With r2SCAN+rVV10, we obtain for MgPRbS4 in #23 a net moment of 0.00 μB/atom.

With DFT-r2SCAN, we obtain for B4Hf3Hg2 in #164 (wavelength: 1064, thickness: 10) a least plasma energy over polarisations of 2.45 eV, a ratio of the second-greatest to the greatest of the three principal plasma energies of 1, a reflectance at 1064 nm of 69 %, a plasmonic quality −ε1/ε2 at 1064 nm of 0.20, a lightness L* of 80 and a redness a* of 0.00.

With Boltzmann transport in two models of scattering (r2SCAN's bands fitted to HSE06's, with spin-orbit coupling), we obtain for Ge4SnTe5 in #160 (temperature: 600, bands: hse06, doping: 19) a two-signed Seebeck coefficient at 600 K of -12 μV/K.

With Boltzmann equation in PET-MAD, on a structure that the potential relaxed and DFT didn't, we obtain for BaS3Si in #62 (temperature: 300) a share of the lattice thermal conductivity that is tunnelling between modes at 300 K by the Boltzmann equation in a learned potential of 11 %, a share of the heat-carrying phonons' scattering that is by four-phonon collisions at 300 K by the Boltzmann equation in a learned potential of 12 % and a free path beyond which half of the heat is carried at 300 K by the Boltzmann equation in a learned potential of 10.5 nm.

Calculations on BiO4Ta in #15 with DFT-PBEsol yield a calculated least direct gap of 3.16 eV. In experiments on BiO4Ta (P-1), the band gap is 2.77 eV (powder, UV-visible diffuse reflectance).

With DFT-r2SCAN, we obtain for CCuNS in #186 a largest coupling of a longitudinal thickness vibration of 0.0 %, a largest longitudinal piezoelectric strain coefficient of 1.0 pC/N, a largest longitudinal piezoelectric stress coefficient of 0.06 C/m², a largest transverse coefficient e31,f of a clamped film of 0.07 C/m², a largest longitudinal piezoelectric voltage coefficient of 20.5 mV m/N and a largest harvesting figure e31,f²/ε of 0.1 GPa.

Calculations on As2H3NbO9 in #9 with r2SCAN, static, by perturbation theory yield a powder's static d of 4.62 pm/V and a static d for like polarisations in the best direction of 8.91 pm/V.

Calculations on Pt2Te3 in #166 with r2SCAN+rVV10 yield a density of 10.70 g/cm³, an energy above competing phases of -2 meV/atom, a cohesive energy of 4.37 eV/atom and a states at Fermi level of 0.26 per eV per atom.

With DFT-r2SCAN, we obtain for LaSbSe in #129 an energy of formation of -1.76 eV/atom.

Calculations on BaGaLaO5Sr in #46 (no spin) with DFT-r2SCAN yield a density of 6.00 g/cm³ and a cohesive energy of 5.69 eV/atom.

Calculations on BPd3 in #62 with DFT-r2SCAN yield a root-mean-square Fermi velocity of 5.21 10⁵ m/s and a ratio of the middle to the lowest plasma frequency of 1.3.

With DFT-HSE06, we obtain for gamma-Mg2O4Si a volume of 9.3 Å³/atom. When it is measured, the volume is 9.36 Å³/atom (diffraction).

Calculations on B2Pa in #191 with DFT-r2SCAN yield a volume of 12.0 Å³/atom.

Calculations on CsCuHF5 in Ama2 with DFT-r2SCAN yield an energy of formation of -2.04 eV/atom.

With AMSET in r2SCAN, we obtain for KLiO in #64 (temperature: 300, carriers: electrons, doping: 19) a mobility of electrons at 300 K by AMSET of 21 cm²/(V s), a Seebeck coefficient with 10¹⁹ electrons per cm³ at 300 K by AMSET of -180 μV/K and a peak power factor with electrons at 300 K by AMSET of 2.5 μW/(cm K²).

Calculations on CsCl-type RuSi in #221 with DFT-r2SCAN yield a density of 8.67 g/cm³, an energy above competing phases of 10 meV/atom, a cohesive energy of 6.13 eV/atom and a states at Fermi level of 0.12 per eV per atom. In the lab, RuSi (Pm-3m) shows a density of 8.5 g/cm³ (β, B2).

With DFT-r2SCAN, we obtain for Ga3Y5 in #12 a width of the hyperbolic range of photon energy of 0.00 eV, a chroma C* of 2, a lightness L* of 74, a redness a* of 2, a yellowness b* of 0.00 and a least plasma energy over polarisations of 1.14 eV.

Calculations on LuPt2Si in Pnma with DFT-r2SCAN yield a volume of 16.8 Å³/atom.

With DFT-r2SCAN, we obtain for MgNa3 in #221 an energy of formation of 0.10 eV/atom.

Calculations on BaLiP in #187 with a relaxation time of 10 fs in r2SCAN with spin-orbit coupling yield a peak power factor with electrons at 600 K for 10 fs of 63.1 μW/(cm K²) and a peak power factor with holes at 600 K for 10 fs of 20.8 μW/(cm K²).

With DFT-r2SCAN, we obtain for F2O3Rb6Te2 in #8 a net moment of 0.00 μB/atom.

Calculations on CeLaO6Ta in #150 with DFT-r2SCAN yield a volume of 14.2 Å³/atom.

With a learned potential, harmonic, on a structure that the potential relaxed and DFT didn't, we obtain for Mo2Ti2Zr in #139 a lowest optical phonon at Γ (negative if imaginary) by a learned potential of 86 cm⁻¹, a highest phonon at Γ without the LO shift by a learned potential of 259 cm⁻¹, a lowest phonon among the waves that double the cell (negative if imaginary) by a learned potential of 35 cm⁻¹, a most imaginary phonon (negative, or 0 if there is none) by a learned potential of 0 cm⁻¹, a top of the phonon spectrum by a learned potential of 266 cm⁻¹ and a mean phonon frequency by a learned potential of 155 cm⁻¹.

With DFT-r2SCAN, we obtain for CuLiS3Zr in #36 a volume of 18.9 Å³/atom.